Simulation summary

With r2SCAN+D3(BJ), we obtain for C52H46Se4 in P-1 a cell volume per atom of 11 Å³/atom.
Calculations on SrMgAl4 in F-43m with MACE-MPA-0 (machine-learned potential) yield a cell volume per atom of 21 Å³/atom.
With LDA, we obtain for ScNiAl2 in Cmcm a cell volume per atom of 15 Å³/atom.
Calculations on K2SrO2 in P-3m1 with MACE-MPA-0 (machine-learned potential) yield a cell volume per atom of 25 Å³/atom.
Calculations on Sc4H11F in Cm with r2SCAN+D3(BJ) yield a cell volume per atom of 8 Å³/atom.
Calculations on ScRhSnAl4 in P4/mmm (+0.5% biaxial strain in the (100) plane) with HISS yield a cell volume per atom of 18 Å³/atom.
Calculations on SbSeO in I4/mmm with MS0 yield a cell volume per atom of 19 Å³/atom.
Calculations on CuAlS2 in Pmn21 with SG4 yield a cell volume per atom of 18 Å³/atom. Experimentally, CuAlS2 (I-42d) has a volume of 18.57 Å³/atom (diffraction).
Calculations on Hf2TiMoN2 in Amm2 with GGA-PBEsol yield a cell volume per atom of 13 Å³/atom.
With r2SCAN-L, we obtain for delta-AuSn a cell volume per atom of 24 Å³/atom. Experimentally, AuSn (P63/mmc) has a volume of 22.35 Å³/atom (diffraction).
Calculations on NbNiSi3 in Cmmm (-1.6% uniaxial strain along [001]) with r²SCAN yield a cell volume per atom of 14 Å³/atom.
With MACE-MPA-0 (machine-learned potential), we obtain for TaNb11 in Immm a cell volume per atom of 18 Å³/atom.